Calculated properties

At the DFT (LDA) level, hexagonal Mo3 Pt2 (P6₃/mmc, No. 194) shows a theoretical band gap of 0.00 eV.
At the DFT-HSE06 level, Pb4Zn4Se7Te (P3m1) shows a theoretical smallest direct gap of 1.119 eV.
According to DFT-r2SCAN, orthorhombic Al1 Ca2 Ir2 (Immm, No. 71) (+0.75% uniaxial strain parallel to [001]) has a lattice constant a of 3.954 Å, a lattice constant b of 5.698 Å, a lattice constant c of 9.138 Å, a density of 7.929 g/cm³, a mean distance to the nearest neighbour of 2.711 Å and a shortest distance from Ir to its first shell of neighbours of 2.511 Å.
When unstrained Al2SiO5 (P-1) is measured, the volume is 9.19 Å³/atom (diffraction). At the DFT-r2SCAN level, kyanite (Al₂SiO₅) (P1̄, No. 2) (-3.6% (100) biaxial strain) shows a volume of 8.7 Å³ per atom.
At the DFT-PBEsol level, ScRu2BP (Cmcm) shows a bulk modulus of 206 GPa.
At the DFT-PBEsol level, tetragonal ordered In₀.₆Ga₀.₄As (P4/mmm, No. 123) shows a volume of 22.8 Å³ per atom.
According to HSE12, hexagonal Ag1 C2 Li1 (P6̄m2, No. 187) has a theoretical smallest direct gap of 3.778 eV.
According to DFT-HSE06, monoclinic Al2 As3 B4 P1 Sb2 (Cm, No. 8) (+1.5% uniaxial strain parallel to [010]) has a longest distance from Sb to its first shell of neighbours of 2.277 Å and a mean transverse strain of -0.260 %.
At the DFT-PBEsol level, ZrTa5Si4 (P4/m) shows a formation energy of -0.65 eV per atom.
At the DFT-r2SCAN level, tetragonal Cu1 Nb1 (P4/mmm, No. 123) shows a reflectance at 589 nm of 53.33 %, a refractive index at 589 nm of 2.823, an extinction coefficient at 589 nm of 3.095, a refractive index at 193 nm of 1.558 and an extinction coefficient at 193 nm of 2.098.
According to WC, tetragonal Cd3 Se1 Te2 (I4/mmm, No. 139) (at 3 GPa) has a density of states within about 0.2 eV of the Fermi level of 0.368 states/eV per atom.
According to revTPSS, cubic N1 Nb1 Ti3 (Pm3̄m, No. 221) has a theoretical band gap of 0.00 eV.
According to DFT (LDA), orthorhombic ordered Rb₀.₅K₀.₅NbO₃ (Amm2, No. 38) has a theoretical band gap of 2.35 eV.
According to DFT-PBEsol, triclinic O1 Se3 Te1 (P1, No. 1) (at 2 GPa) has a longest distance from O to its first shell of neighbours of 2.091 Å and a change in volume of -7.796 %.
According to DFT (LDA), tetragonal Pt6 Sb1 Zn1 (P4/mmm, No. 123) (+2.4% (001) biaxial strain) has a density of states within about 0.2 eV of the Fermi level of 0.590 states/eV per atom.
Experimentally, unstrained AgGaS2 (chalcopyrite, I-42d) has a band gap of 2.55 eV. At the DFT-HSE06 level, chalcopyrite AgGaS₂ (+1.6% (110) biaxial strain) shows a theoretical smallest direct gap of 2.213 eV, a hole mass (harmonic mean over directions) of 0.577 m_e and a mean in-plane stress, positive in tension of 1.661 GPa.
At the DFT-PBEsol level, monoclinic O6 Te1 W1 (P2/m, No. 10) shows a volume of 14.8 Å³ per atom.
According to MS2, MgZn3STe3 (Amm2) (-1% uniaxial strain along [100]) has a theoretical smallest direct gap of 0.727 eV.
At the DFT-r2SCAN level, rhombohedral As2 Ga4 N1 Sb1 (R3m, No. 160) shows a lattice constant a of 3.906 Å, a lattice constant c of 38.69 Å, a density of 5.503 g/cm³ and a mean distance to the nearest neighbour of 2.295 Å.
According to DFT-HSE06, cubic In3 Mn1 Sr1 (Pm3̄m, No. 221) has a magnetic moment of 0.00 μB per atom.
At the DFT-HSE06 level, tetragonal Ag3 Se4 V1 (P4̄2m, No. 111) shows a theoretical band gap of 0.96 eV.
At the DFT-r2SCAN level, orthorhombic Br4 Mn1 Rb2 (Fmmm, No. 69) shows a longest distance from Br to its first shell of neighbours of 2.676 Å.
At the DSH level, cubic Au1 F6 P1 (Fm3̄m, No. 225) shows a theoretical band gap of 7.00 eV.
At the DFT-PBEsol level, rhombohedral Br1 I6 K1 (R3̄m, No. 166) shows a hole mass (harmonic mean over directions) of 1.610 m_e.